Computed values

DFT-PBEsol run on sinoite (disilicon dinitride oxide), (010) biaxial strain, ε∥ = +3.6%, ε⊥ = 0 finished: lowest Γ-point phonon frequency excluding acoustic modes (imaginary reported as negative) = 178.8 1/cm, ⟨ε∞⟩ = 3.423, mean long-wavelength refractive index = 1.850; vs experimental value: unstrained Si2N2O (Cmc21): refractive index 1.74 (at 589 nm, least principal value)
DFT-HSE06 run on PbPS3, sheet, +1% biaxial strain in its plane finished: electron affinity (EA) = 3.94 eV
PBE+D3(BJ) run on TaPI (P3m1) finished: total energy minus that of the P-6m2 configuration in which 30% of pairs are unlike = -142.6 meV/atom
MACE-MPA-0 (machine-learned potential) run on ordered PtGe0.5Si0.5 (P2_1/c) finished: ΔEf = -0.59 eV atom⁻¹
DFT-PBE run on GaSb (gallium(III) antimonide) (P4/mmm), P = 6 GPa finished: calculated E_gap = 0.00 eV; vs experimental value: GaSb (cubic, F-43m) at ambient pressure: band gap 0.72 eV (300 K)
DFT-r2SCAN run on MnPtSb (F-43m) finished: electronic DOS in a window of about ±0.2 eV centered on the Fermi energy = 0.301 states/eV per atom, ⟨vF⟩ = 8.154 10⁵ m/s, spin polarisation near the Fermi level = 42.20 %, maximum site-projected spin moment = 4.120 μ_B; vs experimental value: ordered moment 4.02 μB (half-Heusler, for Mn, spin moment only, XMCD sum rules)
DFT-PBE run on Ag2Cu3InSn2 (Pm), at 4.5 GPa finished: volume per atom = 17.7 Å3/atom
DFT-PBEsol run on ScLiBa2O4 (P4/mmm), under biaxial strain of +1% in the (001) plane finished: electron band mass = 0.50 m0